Computed values

Compound & Symmetry & Case & Method & Remark & Result & measured \\
\hline
CuRh₈ & I4/mmm & under 8 GPa pressure & vdW-DF2 & - & density of states within about 0.2 eV of the Fermi level 1.955 states/eV per atom & - \\
Al₄Ni & I4/m & -2.4% biaxial strain parallel to (001) & HSE06 hybrid DFT & - & density of states within about 0.2 eV of the Fermi level 0.329 states/eV per atom; energy relative to the unstrained cell 12.07 meV/atom; mean in-plane stress, positive in tension -6.045 GPa & - \\
BiInAgCo & Pmn2₁ & uniaxial [100] strain of -1.5% & r2SCAN meta-GGA & - & density of states within about 0.2 eV of the Fermi level 0.560 states/eV per atom; energy relative to the unstrained cell 0.841 meV/atom; uniaxial stress, positive in tension -0.793 GPa & - \\
SnAlNb₆C₂ & Fm3̄m & - & optB88-vdW & - & density of states within about 0.2 eV of the Fermi level 1.499 states/eV per atom & - \\
Hf2NbSe2Te4 & P3m1 & +1.5% biaxial strain in the (0001) plane & DFT-LDA & - & density of states within about 0.2 eV of the Fermi level 0.405 states/eV per atom & - \\
Sc₄PTe₄ & I4/m & - & r2SCAN meta-GGA & - & density of states within about 0.2 eV of the Fermi level 0.452 states/eV per atom & - \\
SnMn₃ & Pm3̄n & - & HSE12 & not the ground state & density of states within about 0.2 eV of the Fermi level 0.329 states/eV per atom; spin polarisation near the Fermi level 18.18 %; largest spin moment on one atom 4.183 μB & SnMn3 (P63/mmc): ordered moment = 3 μB (for Mn, by neutron diffraction) \\
Al₄CuNiCo₂ & Amm2 & - & HSE06 hybrid DFT & - & density of states within about 0.2 eV of the Fermi level 0.220 states/eV per atom & - \\